First-principles data

1. orthorhombic HfTaTi2Si4 (Pmmm): DFT (PBEsol) a 3.621 Å, lattice constant b 4.436 Å, lattice parameter c 7.578 Å, density 7.743 g cm⁻³, avg. NN distance rNN 2.607 Å
2. ZrCrN2 (P4/mmm): DFT (r2SCAN) electronic DOS in a window of about ±0.2 eV centered on the Fermi energy 0.322 states/eV per atom, Fermi velocity averaged over the Fermi surface 6.010 10⁵ m/s, spin polarization P close to the Fermi level 39.42 %, maximum atom-resolved spin moment 2.752 μ_B
3. cubic BiGaO3: optB88-vdW V/N 12 A^3/atom
4. chalcopyrite ZnGeAs2, -2% strain applied along the [001] axis: PBE+D3(BJ) V/N 22 A^3/atom [experimental value: unstrained ZnGeAs2 (I-42d): volume = 22.40 Å³/atom (diffraction)]
5. tetragonal Pb2TiSnO6 (I4mm): DFT (PBEsol) E_form -1.9 eV/atom
6. orthorhombic SrZrO3 (Pnma): MACE-MPA-0 (machine-learned potential) V/N 14 A^3/atom [experimental value: volume = 13.79 Å³/atom (diffraction)]
7. rhombohedral PbSi6C7 (R3m): MACE-MPA-0 (machine-learned potential) bulk modulus K 204 GPa
8. MnNi6Al (P4/mmm): MACE-MPA-0 (machine-learned potential) V/N 11 A^3/atom
9. ScBiSe2Te (R3m): PET-OMat-S+D3(BJ) (machine-learned potential) lowest zone-center optical phonon frequency (negative if imaginary) 49.39 cm⁻¹
10. tetragonal Bi2O2Se (I4/mmm), under 1.5 GPa: HSE06@PBE computed band gap 1.1 eV
11. PtSSe, sheet, both in-plane lattice constants changed by -2%: PW91 (remark: doubtful) electron affinity (EA) 4.7 eV
12. CuHg3 (Pm-3m): LAK electronic DOS in a window of about ±0.2 eV centered on the Fermi energy 0.354 states/eV per atom, Fermi velocity averaged over the Fermi surface 6.967 10⁵ m/s
13. CoPt3Ge4 (Pm), +2.25% biaxial strain in the (001) plane: DFT (PBE) first-shell Ge bond distance (max.) 2.966 Å, strain perpendicular to the (001) plane -2.297 %
14. VSn2S3Se3 (P3m1): revPBE electronic DOS in a window of about ±0.2 eV centered on the Fermi energy 0.366 states/eV per atom, spin polarization P close to the Fermi level 80.00 %, maximum atom-resolved spin moment 1.311 μ_B
15. tetragonal Ag2CoAl (P4/mmm), under 2 GPa: DFT (PBEsol) a 3.756 Å, lattice parameter c 3.985 Å, density 8.909 g cm⁻³, avg. NN distance rNN 2.656 Å, shortest Al–X distance (X in the first shell) 2.656 Å, first-shell Al bond distance (max.) 2.738 Å
16. orthorhombic PbZrO3 (Amm2), under 1.5 GPa: DFT (PBEsol) V/N 14 A^3/atom [experimental value: PbZrO3 (Amm2) at ambient pressure: volume = 14.36 Å³/atom (diffraction)]